| Compound | Space group | Case | experiment | Theory | Remark | Result |
|---|---|---|---|---|---|---|
| BaYCu₂O₅ | P4/mmm | substitutional cobalt impurity at the copper site (CoCu), substitution level 1/8 | - | SCAN | - | spin polarisation near the Fermi level -56.59 %; maximum spin magnetic moment on a single atom 2.279 μ_B |
| Ga2Al4PAs5 | P3m1 | neutral Ga-on-As antisite (site 4 of 5), 36-atom cell | - | GGA-PBEsol | - | mean outward NN displacement Δr around the defect 0.026 Å; maximum displacement of a host atom from its unrelaxed position 0.110 Å |
| Nb₂O₅(010) slab | Pmmn | slab thickness = 12.9 Å | - | CHGNet 0.3.0 (machine-learned potential) | - | surface energy per unit area 0.44 J m⁻² |
| InScGa₂O₆ | R3 | - | - | MACE-MPA-0 (machine-learned potential) | - | GH 72.64 GPa; Hill Young's modulus EH 191.6 GPa; elastic tensor component C11 295.3 GPa; elastic tensor component C12 144.6 GPa; elastic tensor component C13 109.4 GPa; elastic tensor component C33 273.1 GPa |
| Heusler Co₂FeSi | - | - | ordered moment = 2.6 μB (L2_1 full Heusler, for Fe, 300 K, XMCD at L2) | revPBE | - | maximum spin magnetic moment on a single atom 2.632 μ_B |
| rock-salt BaS(110) slab | - | slab thickness = 6.8 Å | - | r2SCAN meta-GGA | doubtful: it includes the strain energy of another functional's geometry | surface energy per unit area 0.81 J m⁻² |
| TiVO4 | Pc | - | - | GGA-PBE | - | density of electronic states g(E) within roughly 0.4 eV on either side of the Fermi level 0.360 states/eV per atom; spin polarisation near the Fermi level 87.85 %; maximum spin magnetic moment on a single atom 0.942 μ_B |
| Li₂Si₂O₅ | Ccc2 | - | formation enthalpy = -602.5 kcal/mol (298 K, crystalline, from the elements) | SevenNet-0+D3(BJ) (machine-learned potential) | - | formation energy from the elements -2.71 eV/atom |
| GaP | - | substitutional arsenic impurity at the phosphorus site (AsP), substitution level 1/16 | undoped GaP (F-43m): band gap = 2.26 eV (approximate) | PBE0@PBE | - | computed max. energy gap near EF 2.907 eV; computed energy gap between occupied and unoccupied states 2.907 eV |
| 2H-WS2 | P63/mmc | neutral W-on-S antisite, 24-atom cell, W-rich | - | MACE-MPA-0 (machine-learned potential) | doubtful: it includes the strain energy of another functional's geometry | E_f 4.17 eV |
| Li₂ClBr | P3m1 | neutral lithium self-interstitial (Liᵢ), 36-atom cell, μi = μi(pure element) | - | GGA-PBEsol | - | E_f 1.69 eV |
| Ba₃Sc₂O₆(101) slab | I4/mmm | slab thickness = 12.1 Å | - | SevenNet-l3i5 (machine-learned potential) | - | surface energy per unit area 0.64 J m⁻² |
| SnSi₂Ge₃ | Cm | neutral vacancy on the germanium sublattice (VGe) (site 4 of 4), calculated in a cell of 36 atoms | - | DFT-LDA | doubtful | total spin moment ms of the cell 0.249 μ_B; maximum spin magnetic moment on a single atom 0.033 μ_B |
| AlGaO₃ | R3c | substitutional silicon impurity at the aluminum site (SiAl), with 12.5% silicon | AlGaO3 (alloy, R-3c): band gap = 6.45 eV (film, XPS energy-loss onset) | PW91 | - | computed max. energy gap near EF 3.158 eV; computed energy gap between occupied and unoccupied states 0.000 eV |
| Mg₂CdZnO₄(11-20) slab | R3m | slab thickness = 6.2 Å | - | GGA-PBE | - | IP 5.23 eV |
| La₂CdSnO₆ | P2₁/c | - | - | GGA-PBEsol | - | wavenumber of the lowest-lying optical phonon at the Brillouin zone centre (negative if imaginary) 23.47 1/cm |
| HfZrO4 | Pc | (010) surface, 15.2 Å film | - | GGA-PBEsol | - | IP 6.88 eV |
| Li₃LaBi₂ | - | thin (10-10)-oriented layer, ~12 Å thick, outermost Li replaced by Ag | - | GGA-PBEsol | - | IP 4.51 eV |
| chalcopyrite CuGaS₂ | I-42d | - | - | GGA-PBE | - | formation energy from the elements -0.58 eV/atom |
| Sn | Ia-3 | - | - | r2SCAN meta-GGA | - | density of electronic states g(E) within roughly 0.4 eV on either side of the Fermi level 0.240 states/eV per atom |
| Cd5SSe4 | Imm2 | (100) surface, 8.7 Å film | - | PBE+D3(BJ) | - | IP 5.69 eV |
| SnBiSbSe₄ | R3m | atomically thin sheet, 1 layer thick | - | MACE-MPA-0 (machine-learned potential) | doubtful: it includes the strain energy of another functional's geometry | formation energy from the elements -0.37 eV/atom |
| La₄InSnGe₄ | P4/m | neutral tin-on-germanium antisite defect (SnGe), 30-atom cell, μi = μi(pure element) | - | GGA-PBE | - | E_f 0.37 eV |
| graphite (C) | P6₃/mmc | atomically thin sheet, 1 layer thick | C (graphene monolayer, P63/mmc): work function = 4.47 eV (monolayer, UPS) | DFT-LDA | doubtful | work function 4.48 eV |
| hafnon (HfSiO₄) | - | (110) facet, slab thickness = 9.3 Å | bulk HfSiO4 (amorphous): band gap = 6.0 eV | HSE06@PBE | - | computed band gap 6.32 eV |
| body-centered cubic K | - | - | - | GGA-PBEsol | - | density of electronic states g(E) within roughly 0.2 eV on either side of the Fermi level 0.751 states/eV per atom; average band velocity magnitude at EF 8.254 10⁵ m/s |
| antifluorite Mg₂Si(111) slab | - | slab thickness = 18.3 Å | - | GGA-PBE | - | electron affinity χ 2.62 eV |
| CdCl2-type NiI2 | R-3m | sheet, 3 layers | - | GGA-PBEsol | not the ground state | net magnetic moment μ 0.66 μB per atom |
| NbWSSe₃ | P3m1 | substitutional iodine impurity at the selenium site (ISe) (site 1 of 3), substitution level 1/12 | - | optB88-vdW | - | density of electronic states g(E) within roughly 0.4 eV on either side of the Fermi level 0.312 states/eV per atom |
| VMoB4 | Pmmm | W substituting for V, 1 in 4 | - | GGA-PBE | doubtful: it includes the strain energy of another functional's geometry | substitutional energy 1.85 eV |
| rock-salt ScN(001) slab | - | slab thickness = 15.8 Å | - | PBE0 | - | electron affinity χ 2.82 eV |
| Pb4SeS3 | - | sheet | - | GGA-PBE | doubtful: the cell and its end members may not have kept one structure | enthalpy of mixing from the two-dimensional end members PbSe and PbS of the same structure type 7.531 meV atom⁻¹ |